At the r2SCAN meta-GGA level, ordered CoAs₀.₅P₀.₅ [#31] shows a shear modulus μ of 99.5 GPa, a Young modulus of 252 GPa, a Poisson's ratio ν of 0.27, a density of 7.59 g/cc, an inverse volume compressibility of 179 GPa and a Ranganathan–Ostoja-Starzewski anisotropy index of 0.12.

At the r2SCAN+rVV10 level, In₂Y₅Te₂ [#64] shows a shear modulus μ of 32.4 GPa, a Young modulus of 83.3 GPa, a Poisson's ratio ν of 0.28, a density of 6.08 g/cc, an inverse volume compressibility of 63.9 GPa and a Ranganathan–Ostoja-Starzewski anisotropy index of 0.40.

At the r2SCAN+rVV10 level, Tl₂(C₂H₂O₄)(C₂O₄) [#14] shows a shear modulus μ of 13.2 GPa, a Young modulus of 34.4 GPa, a Poisson's ratio ν of 0.30, a density of 4.96 g/cc, an inverse volume compressibility of 27.7 GPa and a Ranganathan–Ostoja-Starzewski anisotropy index of 1.3.

According to r2SCAN meta-GGA, InNi₂La₄Ge₄ [#12] has a shear modulus μ of 41.3 GPa, a Young modulus of 105 GPa, a Poisson's ratio ν of 0.27, a density of 7.15 g/cc, an inverse volume compressibility of 77.0 GPa and a Ranganathan–Ostoja-Starzewski anisotropy index of 0.79.

According to r2SCAN meta-GGA, ordered PtCd₀.₅Zn₀.₅ [#123] has a shear modulus μ of 62.5 GPa, a Young modulus of 168 GPa, a Poisson's ratio ν of 0.34, a density of 15.2 g/cc, an inverse volume compressibility of 176 GPa and a Ranganathan–Ostoja-Starzewski anisotropy index of 0.35.

According to r2SCAN meta-GGA, GaZnY [#194] has a shear modulus μ of 62.5 GPa, a Young modulus of 149 GPa, a Poisson's ratio ν of 0.19, a density of 6.17 g/cc, an inverse volume compressibility of 77.4 GPa and a Ranganathan–Ostoja-Starzewski anisotropy index of 0.47.

At the r2SCAN+rVV10 level, La₄GeSeS₂ [#10] shows a shear modulus μ of 42.3 GPa, a Young modulus of 107 GPa, a Poisson's ratio ν of 0.26, a density of 5.84 g/cc, an inverse volume compressibility of 75.1 GPa and a Ranganathan–Ostoja-Starzewski anisotropy index of 1.5.

At the r2SCAN meta-GGA level, In₁₁Ni₆La₅ [#65] shows a shear modulus μ of 41.1 GPa, a Young modulus of 105 GPa, a Poisson's ratio ν of 0.28, a density of 7.94 g/cc, an inverse volume compressibility of 79.6 GPa and a Ranganathan–Ostoja-Starzewski anisotropy index of 0.03.

According to r2SCAN meta-GGA, V₅TiSb₂ [#115] has a shear modulus μ of 70.6 GPa, a Young modulus of 187 GPa, a Poisson's ratio ν of 0.32, a density of 7.45 g/cc, an inverse volume compressibility of 175 GPa and a Ranganathan–Ostoja-Starzewski anisotropy index of 0.69.

At the r2SCAN meta-GGA level, Al₃BC [#194] shows a shear modulus μ of 141 GPa, a Young modulus of 324 GPa, a Poisson's ratio ν of 0.15, a density of 2.85 g/cc, an inverse volume compressibility of 153 GPa and a Ranganathan–Ostoja-Starzewski anisotropy index of 0.01.

According to r2SCAN meta-GGA, In₂Au₄ScLa [#166] has a shear modulus μ of 23.1 GPa, a Young modulus of 63.8 GPa, a Poisson's ratio ν of 0.38, a density of 11.6 g/cc, an inverse volume compressibility of 87.8 GPa and a Ranganathan–Ostoja-Starzewski anisotropy index of 1.4.

According to r2SCAN meta-GGA, CaAu2Si2 [I4/mmm] has a shear modulus μ of 40.9 GPa, a Young modulus of 108 GPa, a Poisson's ratio ν of 0.33, a density of 8.63 g/cc, an inverse volume compressibility of 104 GPa and a Ranganathan–Ostoja-Starzewski anisotropy index of 0.75.

According to r2SCAN meta-GGA, Ru₂WMg [#123] has a shear modulus μ of 108 GPa, a Young modulus of 273 GPa, a Poisson's ratio ν of 0.26, a density of 11.4 g/cc, an inverse volume compressibility of 186 GPa and a Ranganathan–Ostoja-Starzewski anisotropy index of 0.12.

According to r2SCAN meta-GGA, calcium pentahydridoaluminate [#14] has a shear modulus μ of 28.6 GPa, a Young modulus of 71.3 GPa, a Poisson's ratio ν of 0.25, a density of 1.73 g/cc, an inverse volume compressibility of 46.1 GPa and a Ranganathan–Ostoja-Starzewski anisotropy index of 1.2.

According to r2SCAN+rVV10, NiPSe4 [C2/m] has a shear modulus μ of 20.9 GPa, a Young modulus of 53.8 GPa, a Poisson's ratio ν of 0.29, a density of 5.56 g/cc, an inverse volume compressibility of 29.9 GPa and a Ranganathan–Ostoja-Starzewski anisotropy index of 9.4.

At the r2SCAN meta-GGA level, MoFe2B4 [Immm] shows a shear modulus μ of 193 GPa, a Young modulus of 465 GPa, a Poisson's ratio ν of 0.20, a density of 7.11 g/cc, an inverse volume compressibility of 261 GPa and a Ranganathan–Ostoja-Starzewski anisotropy index of 0.07. Measurements on it find a Young's modulus of 404 GPa (nanoindentation).

According to r2SCAN meta-GGA, full-Heusler SnMnRh₂ has a shear modulus μ of 69.3 GPa, a Young modulus of 185 GPa, a Poisson's ratio ν of 0.34, a density of 10.3 g/cc, an inverse volume compressibility of 187 GPa and a Ranganathan–Ostoja-Starzewski anisotropy index of 1.7.

According to r2SCAN meta-GGA, ordered Mg₀.₂Zn₀.₈O [#156] has a shear modulus μ of 43.8 GPa, a Young modulus of 119 GPa, a Poisson's ratio ν of 0.36, a density of 5.14 g/cc, an inverse volume compressibility of 144 GPa and a Ranganathan–Ostoja-Starzewski anisotropy index of 0.05.

At the r2SCAN meta-GGA level, PtPd₂Y₃ [#11] shows a shear modulus μ of 31.2 GPa, a Young modulus of 84.5 GPa, a Poisson's ratio ν of 0.35, a density of 8.42 g/cc, an inverse volume compressibility of 95.3 GPa and a Ranganathan–Ostoja-Starzewski anisotropy index of 0.43.

At the r2SCAN meta-GGA level, Sr8Ga3N8 [C2/m] shows a shear modulus μ of 35.4 GPa, a Young modulus of 88.7 GPa, a Poisson's ratio ν of 0.25, a density of 4.58 g/cc, an inverse volume compressibility of 57.6 GPa and a Ranganathan–Ostoja-Starzewski anisotropy index of 0.29.

According to r2SCAN meta-GGA, CaLaPtAg [Amm2] has a shear modulus μ of 22.0 GPa, a Young modulus of 59.0 GPa, a Poisson's ratio ν of 0.34, a density of 7.77 g/cc, an inverse volume compressibility of 59.7 GPa and a Ranganathan–Ostoja-Starzewski anisotropy index of 0.35.

At the r2SCAN meta-GGA level, In₁₂PtLa₄ [#229] shows a shear modulus μ of 40.9 GPa, a Young modulus of 101 GPa, a Poisson's ratio ν of 0.23, a density of 8.01 g/cc, an inverse volume compressibility of 63.4 GPa and a Ranganathan–Ostoja-Starzewski anisotropy index of 0.01.

At the r2SCAN meta-GGA level, Al₃Cu₂Y₂ [#12] shows a shear modulus μ of 50.0 GPa, a Young modulus of 127 GPa, a Poisson's ratio ν of 0.27, a density of 4.92 g/cc, an inverse volume compressibility of 89.2 GPa and a Ranganathan–Ostoja-Starzewski anisotropy index of 1.3.

At the r2SCAN meta-GGA level, Ga₃Au₄Sr₂Si [#115] shows a shear modulus μ of 28.2 GPa, a Young modulus of 75.9 GPa, a Poisson's ratio ν of 0.34, a density of 9.47 g/cc, an inverse volume compressibility of 79.7 GPa and a Ranganathan–Ostoja-Starzewski anisotropy index of 0.50.

According to r2SCAN meta-GGA, ordered Mg₂.₅Zn₀.₅In [#139] has a shear modulus μ of 20.2 GPa, a Young modulus of 53.0 GPa, a Poisson's ratio ν of 0.31, a density of 4.04 g/cc, an inverse volume compressibility of 46.2 GPa and a Ranganathan–Ostoja-Starzewski anisotropy index of 0.07.

According to r2SCAN+U, Mn₂MgBiO₆ [#146] has a shear modulus μ of 40.6 GPa, a Young modulus of 112 GPa, a Poisson's ratio ν of 0.38, a density of 6.69 g/cc, an inverse volume compressibility of 157 GPa and a Ranganathan–Ostoja-Starzewski anisotropy index of 4.4.

According to r2SCAN+U, Fe2(PO4)Cl [C2/c] has a shear modulus μ of 28.8 GPa, a Young modulus of 78.3 GPa, a Poisson's ratio ν of 0.36, a density of 3.67 g/cc, an inverse volume compressibility of 91.4 GPa and a Ranganathan–Ostoja-Starzewski anisotropy index of 0.75.

According to r2SCAN meta-GGA, LaAl2C2 [P-3m1] has a shear modulus μ of 116 GPa, a Young modulus of 274 GPa, a Poisson's ratio ν of 0.18, a density of 5.14 g/cc, an inverse volume compressibility of 141 GPa and a Ranganathan–Ostoja-Starzewski anisotropy index of 0.08.

According to r2SCAN meta-GGA, Ni₁₂Ti [#139] has a shear modulus μ of 76.6 GPa, a Young modulus of 204 GPa, a Poisson's ratio ν of 0.33, a density of 8.57 g/cc, an inverse volume compressibility of 205 GPa and a Ranganathan–Ostoja-Starzewski anisotropy index of 0.28.

At the r2SCAN+U level, Li2VO(SO4)2 [I4cm] shows a shear modulus μ of 26.9 GPa, a Young modulus of 67.7 GPa, a Poisson's ratio ν of 0.26, a density of 2.68 g/cc, an inverse volume compressibility of 38.1 GPa and a Ranganathan–Ostoja-Starzewski anisotropy index of 3.0.

According to r2SCAN+rVV10, ZnBaCl₄ [#60] has a shear modulus μ of 11.3 GPa, a Young modulus of 30.0 GPa, a Poisson's ratio ν of 0.33, a density of 3.42 g/cc, an inverse volume compressibility of 28.2 GPa and a Ranganathan–Ostoja-Starzewski anisotropy index of 0.57.

At the r2SCAN meta-GGA level, Rh₂BaP₂ [#15] shows a shear modulus μ of 42.5 GPa, a Young modulus of 114 GPa, a Poisson's ratio ν of 0.34, a density of 6.76 g/cc, an inverse volume compressibility of 118 GPa and a Ranganathan–Ostoja-Starzewski anisotropy index of 0.58.